ScRh6Ga5 (space group C2/m), neutral Sc-on-Rh antisite (next to 7 Ga, 6 Rh and 1 Sc), 36-atom cell by r²SCAN => density of states within about 0.4 eV of the Fermi level 0.377 states/eV per atom
CrAu8 (space group I4/mmm), (110) surface, 12.2 Å film by r²SCAN => magnetic moment 0.49 μB per atom
orthorhombic Cs$_{2}$As$_{3}$ (space group Fmmm) by PBEsol+D3(BJ) => calculated widest gap near the Fermi level 0.415 eV, calculated gap between filled and empty levels 0.415 eV
tetragonal NbRu$_{2}$Pt (space group P4/mmm), neutral Pt monovacancy, 32-atom host supercell by PBEsol => density of states within about 0.4 eV of the Fermi level 0.816 states/eV per atom
SnZrS3 (space group Pnma) by PBEsol => volume 23.0 Å³ per atom; vs expt.: volume = 23.63 Å³/atom (295 K, diffraction)
Mn4VFeAl2 (space group P4/mmm) by vdW-DF-cx (remark: doubtful) => density of states within about 0.4 eV of the Fermi level 0.934 states/eV per atom, spin polarisation near the Fermi level -28.77 %, largest spin moment on one atom 1.438 μB
monoclinic CsSnF$_{2}$Br (space group Cm) by PBEsol => lattice constant a 7.022 Å, lattice constant b 7.132 Å, lattice constant c 6.022 Å
tetragonal AgAl$_{3}$ (space group P4/nmm), (110) facet, film thickness 10.2 Å by HSE06 => calculated band gap 0.00 eV
hexagonal Sr$_{2}$NiCu (space group P6$_{3}$/mmc), (10$\bar{1}$0) facet, film thickness 3.6 Å by PBEsol => work function 3.18 eV
HfTi2TaN4 (space group P3m1) by AM05 => density of states within about 0.4 eV of the Fermi level 0.369 states/eV per atom
orthorhombic NiBi (space group Cmcm), (100) facet, film thickness 9.2 Å by MS-PBEl (remark: doubtful: it includes the strain energy of another functional's geometry) => surface energy 0.77 J/m²
monoclinic VSnS$_{4}$ (space group P2$_{1}$/c), neutral S monovacancy (next to 1 S and 1 V), 24-atom host supercell by PBEsol+DMFT => largest lasting moment of a d shell in the paramagnet 1.417 μB, largest instantaneous moment of a d shell 2.178 μB
triclinic SrCl$_{4}$ (space group P$\bar{1}$), (100) facet, film thickness 10.2 Å by PBEsol => calculated band gap 2.55 eV
tetragonal BaWFeP$_{2}$ (space group I$\bar{4}$m2), (100) facet, film thickness 3.8 Å by vdW-DF2 => magnetic moment 0.40 μB per atom
monoclinic Sn$_{2}$SiGeO$_{8}$ (space group C2) by r²SCAN => lattice constant a 7.059 Å, lattice constant b 7.081 Å, lattice constant c 7.588 Å
GaAlPSb (space group P2/m), neutral Ga vacancy, 32-atom cell, from the pure elements by r2SCAN+D3(BJ) => formation energy 1.08 eV
trigonal Mo$_{2}$SSe$_{2}$Te (space group P3m1), neutral S monovacancy, 24-atom cell, μ$_{i}$ = μ$_{i}$(pure element) by rMS-RPBEl (remark: doubtful: it includes the strain energy of another functional's geometry) => formation energy 3.07 eV
monoclinic BaIn$_{2}$O$_{4}$ (space group P2$_{1}$/m) by r²SCAN => volume 15.8 Å³ per atom; vs expt.: BaIn2O4 (P21/c): volume = 14.68 Å³/atom (diffraction)
trigonal Ca$_{3}$Au$_{4}$Zn$_{2}$In$_{2}$ (space group P$\bar{3}$m1), neutral native Zn interstitial, 33-atom host supercell by r2SCAN+SOC => density of states within about 0.4 eV of the Fermi level 0.426 states/eV per atom
Ir, (311) facet, film thickness 13.9 Å by PET-MAD-S 1.6 (machine-learned potential) => surface energy 2.93 J/m²
tetragonal LaCoGeN (space group P4/nmm) by HSE06 => calculated band gap 0.00 eV
orthorhombic Pt$_{5}$PdGe$_{2}$Si (space group Amm2) by PBEsol => formation energy -0.54 eV per atom
trigonal CdZn$_{5}$S$_{2}$Se$_{4}$ (space group P3m1) by HSE06 => calculated widest gap near the Fermi level 2.379 eV, calculated gap between filled and empty levels 2.379 eV
rhombohedral Y$_{8}$SiAs$_{4}$S$_{3}$ (space group R$\bar{3}$m), neutral Ne at an interstitial site, 32-atom cell, μ$_{i}$ = μ$_{i}$(pure element) by SCAN+rVV10 (remark: doubtful: it includes the strain energy of another functional's geometry) => formation energy 2.62 eV
rhombohedral KScS$_{2}$ (space group R$\bar{3}$m), S-site Cl, sublattice concentration 1/14 by HSE06 => calculated widest gap near the Fermi level 2.957 eV, calculated gap between filled and empty levels 0.000 eV
RhAg3Zn4 (space group P4/mmm), (110) surface, 10.8 Å film by LDA => calculated band gap 0.00 eV
cubic ordered Mg$_{0.75}$Cd$_{0.25}$S (space group P$\bar{4}$3m) by PBEsol => bulk modulus 59 GPa
RbGaBr6 (space group P1), Cl substituting for Br (site 1 of 6), 2.78% Cl by HISS => calculated widest gap near the Fermi level 3.980 eV, calculated gap between filled and empty levels 3.980 eV
VPt3S3Se5 (space group Cm), sheet, 2 layers by r2SCAN+D3(BJ) => magnetic moment 0.08 μB per atom
CmAs, (001) surface slab, thickness: approx. 12 Å by PBEsol => density of states within about 0.2 eV of the Fermi level 0.176 states/eV per atom, largest spin moment on one atom 6.663 μB
orthorhombic FeIrCo$_{4}$ (space group Pmmm), (110) facet, film thickness 8.2 Å by r²SCAN (remark: not the ground state) => magnetic moment 1.80 μB per atom
monoclinic Au$_{3}$InSbBi (space group P2$_{1}$/m), (100) facet, film thickness 14.8 Å by HLE17 => work function 4.95 eV